compound, space group, system, experiment, functional, result
BiCa6SiN2, "Fm-3m, cubic", -, -, DFT-LDA, V/N 22 A^3/atom
GaAlO3, "R-3, rhombohedral", -, "GaAlO3 (alloy, R-3c): band gap 6.45 eV (film, XPS energy-loss onset)", HSE06@PBE, theoretical lowest direct bandgap 5.962 eV
AlGa2As3, "Cm, monoclinic", "Cm-type order, 44% pairs of dissimilar atoms", -, PET-OMat-S (machine-learned potential), formation energy per atom -0.4 eV/atom
HfW2Ge3Si3, I4mm, -, -, PET-OMat-S (machine-learned potential), G_VRH 111.0 GPa; Hill Young's modulus E_H 270.8 GPa; elastic stiffness c11 253.2 GPa; elastic stiffness c12 135.9 GPa; elastic stiffness c13 83.66 GPa; elastic stiffness c33 338.3 GPa
Co2SiWO7, "Cm, monoclinic", -, -, DFT (PBEsol), formation energy per atom -1.7 eV/atom
BiSb3Se6, "R3m, rhombohedral", applied [1-100]–[0001] shear of +1.5%, -, PBE+D3(BJ), theoretical band gap 0.0 eV
PbCu2NP, "P4/mmm, tetragonal", P = 6 GPa, -, r2SCAN meta-GGA, density of states within about 0.2 eV of the Fermi energy 0.537 states/eV per atom
Au6SbAsO8, "P23, cubic", with the lattice vectors of Ag6SbAsO8, -, r2SCAN meta-GGA, theoretical band gap 0.0 eV